formula; space group; system; theory; average volume per atom [Å³/atom]; lab value
stannite-type CZTSe; -; (110) biaxial strain, ε = -2%; r2SCAN; 22.6; unstrained Cu2ZnSnSe4 (I-42m): volume = 22.93 Å³/atom (diffraction)
Ga₂S₂Te; I4₁md, no. 109; +3% [100] uniaxial strain; PBEsol; 25.7; -
CsTlSnCl₅Br; Imm2, no. 44; -; LDA; 26.9; -
LiMgHgP; F4̄3m, no. 216; -; LDA; 17.2; -
Sr₄Te₃; R3̄m, no. 166; -; LC-ωPBE; 40.7; -
ZrVRu₂; P4/mmm, no. 123; -; HSE06; 15.5; -
LaAuGa₆; P4/mmm, no. 123; P = 20 GPa; r2SCAN; 16.7; -
ZrPdNiAl; F4̄3m, no. 216; -; HSEsol; 15.0; -